PBEsol gives tetragonal Fe<sub>3</sub>RhCo<sub>2</sub> (110) (P4/mmm, tetragonal) (4.0 Å thick) a work function of 4.9 eV. r2SCAN+D3(BJ) predicts that monoclinic VPt<sub>2</sub>S<sub>4</sub>Te<sub>2</sub> (C2/m, monoclinic) has a highest spin magnetic moment among all atomic sites of 1.539 μ_B. HSE06 gives a neutral Pt-on-Ru antisite (next to 6 Pt and 6 Ru) in orthorhombic Ru<sub>5</sub>Pt<sub>3</sub> (Cmm2, orthorhombic) (periodic cell with 32 atoms) an average DOS within approximately ±0.4 eV of the Fermi level of 0.949 states/eV per atom. r2SCAN+rVV10 predicts that Co-site Mn in tetragonal U<sub>2</sub>Co<sub>2</sub>Al (P4/mbm, tetragonal) (1-in-12 replacement) has an average DOS within approximately ±0.4 eV of the Fermi level of 1.627 states/eV per atom. PBEsol gives hexagonal RuCu (11-20) (P-6m2, hexagonal) (5.2 Å thick) a work function of 4.5 eV. r2SCAN+SOC predicts that the (11-20) surface of Hf4AuSnN2 (P-6m2) (8.1 Å film) has an average DOS within approximately ±0.2 eV of the Fermi level of 0.453 states/eV per atom. PBEsol gives a (110)-oriented slab of Sc<sub>3</sub>Ru<sub>2</sub>Co (t<sub>film</sub> ≈ 9 Å, surface ∥ parent {110}_cubic, outermost Co → Mg) a work function of 4.1 eV. DSH gives B-site Cd in monoclinic CaB<sub>2</sub>N<sub>4</sub>H<sub>16</sub> (C2/m, monoclinic) (1-in-6 replacement) (remark: doubtful) a theoretical widest gap in the density of states around E<sub>F</sub> of 4.454 eV. HSEsol gives a neutral O interstitial in MoPd2 (I4/mmm) (27-atom cell) an average DOS within approximately ±0.4 eV of the Fermi level of 0.585 states/eV per atom. r2SCAN predicts that a neutral Ge-on-Ca antisite in tetragonal Ca<sub>2</sub>RuNiGe<sub>2</sub> (P-4m2, tetragonal) (periodic cell with 24 atoms) has an average nearest-neighbor outward relaxation at the defect site of -0.012 angstrom and a maximum displacement of a host atom from its unrelaxed position of 0.139 angstrom. HSE06 gives monoclinic Ca<sub>2</sub>FeReO<sub>6</sub> (P2<sub>1</sub>/c, monoclinic) (remark: doubtful) a magnetic moment of 0.3 μ_B/atom. As measured, Ca2FeReO6 (P21/c) has a saturation moment per atom of 0.24 μB (double perovskite). PET-MAD-S 1.6+D3(BJ) (machine-learned potential) predicts that triclinic HgVO<sub>3</sub> (P-1, triclinic) has a compression modulus of 53 GPa. LDA gives neutral B at an interstitial site in rhombohedral Mg<sub>2</sub>IrCu<sub>3</sub> (R-3m, rhombohedral) (24-atom cell, chemical potentials of the pure elements) a ΔE<sub>f</sub> of 0.9 eV. r2SCAN+SOC predicts that Ba-site Sr in tetragonal BaNb<sub>4</sub>O<sub>6</sub> (P4/mmm, tetragonal) (1-in-4 replacement) has an average DOS within approximately ±0.4 eV of the Fermi level of 0.232 states/eV per atom. r2SCAN+SOC predicts that cubic Ir<sub>2</sub>ZnAl (110) (Fm-3m, cubic) (6.3 Å thick) has a surface energy γ of 2.3 J m-2. MACE-MPA-0 (machine-learned potential) gives tetragonal MoFe<sub>3</sub>Ir<sub>12</sub> (P4/mmm, tetragonal) (remark: not the ground state) a compression modulus of 317 GPa. PBEsol predicts that Pt-site Ag in L12 Pt<sub>3</sub>In (1-in-24 replacement) has a substitution energy of 0.3 eV. r2SCAN-L predicts that VWB4 (Pmmm) (remark: doubtful: it includes the strain energy of another functional's geometry) has an excess enthalpy over a mechanical mixture of P6/mmm VB<sub>2</sub> and P6/mmm WB<sub>2</sub> of -4.462 meV/atom. HSE03 predicts that Cu3AgBi2O8 (P-1) has a magnetic moment of 0.1 μ_B/atom. WC gives α-Sn an average DOS within approximately ±0.4 eV of the Fermi level of 0.102 states/eV per atom. r2SCAN+SOC gives a neutral Zr vacancy (11-fold site) in Zr6SnBi2 (P31m) (27-atom cell, from the pure elements) (remark: doubtful: it includes the strain energy of another functional's geometry) a ΔE<sub>f</sub> of 1.9 eV. r2SCAN predicts that a neutral Br vacancy in Zn2PBr (I-42d) (32-atom cell) has an average nearest-neighbor outward relaxation at the defect site of -0.002 angstrom and a maximum displacement of a host atom from its unrelaxed position of 0.032 angstrom. LDA predicts that a (001)-oriented slab of MnSi<sub>2</sub> (roughly 15 angstroms thick) has a magnetic moment of 0.1 μ_B/atom. PBEsol gives a neutral Zr vacancy in tetragonal ZrMn<sub>2</sub>B<sub>2</sub> (I4/mmm, tetragonal) (periodic cell with 25 atoms) an average DOS within approximately ±0.4 eV of the Fermi level of 0.779 states/eV per atom, a spin polarisation of the electronic states near the Fermi level of 31.42 %, a total magnetic moment per cell of 8.046 μ_B and a highest spin magnetic moment among all atomic sites of 1.119 μ_B. PET-MAD-S 1.6+D3(BJ) (machine-learned potential) predicts that Ba2AuP (Fm-3m) has a Voigt–Reuss–Hill shear modulus of 24.40 GPa, a Hill-averaged Young's modulus of 61.85 GPa, an elastic stiffness constant C<sub>11</sub> of 90.40 GPa, an elastic stiffness constant C<sub>12</sub> of 21.27 GPa, an elastic stiffness constant C<sub>44</sub> of 19.27 GPa and a Poisson's ratio (Hill) of 0.267. optB88-vdW gives rhombohedral V<sub>2</sub>ZnN (11-20) (R-3m, rhombohedral) (7.1 Å thick) (remark: doubtful: it includes the strain energy of another functional's geometry) a surface energy γ of 2.6 J m-2. HSE06 gives orthorhombic NaCdVO<sub>4</sub> (Cmcm, orthorhombic) a unit-cell parameter a of 5.846 angstrom, a lattice constant b of 9.154 angstrom and a cell parameter along the c axis of 7.037 angstrom. Experimentally, NaCdVO4 (Cmcm) has a = 5.788, b = 9.125, c = 6.99 Å (diffraction, on the paper's own axes). vdW-DF-C09 predicts that neutral H at an interstitial site in orthorhombic RbC (Pnma, orthorhombic) (32-atom simulation cell, Rb-rich chemical potentials) (remark: doubtful: it includes the strain energy of another functional's geometry) has a ΔE<sub>f</sub> of 1.0 eV. PET-MAD-S 1.6 (machine-learned potential) gives the (110) surface of CaZnSn (F-43m) (4.7 Å film) a surface energy γ of 0.8 J m-2. rMS-RPBEl gives tetragonal LaSc<sub>5</sub>Rh<sub>4</sub> (101) (P4/mmm, tetragonal) (12.6 Å thick) (remark: doubtful) an average DOS within approximately ±0.2 eV of the Fermi level of 0.642 states/eV per atom. HSE06+D3(BJ) predicts that a neutral Bi-on-Ag antisite in orthorhombic AgBiSBr<sub>2</sub> (Cmcm, orthorhombic) (periodic cell with 30 atoms) has a theoretical widest gap in the density of states around E<sub>F</sub> of 1.055 eV and a theoretical gap between the highest occupied and lowest unoccupied levels of 0.000 eV. v2-sregTM predicts that the (110) surface of Ti2CoGa (P4/mmm) (5.9 Å film) has a work function of 4.2 eV.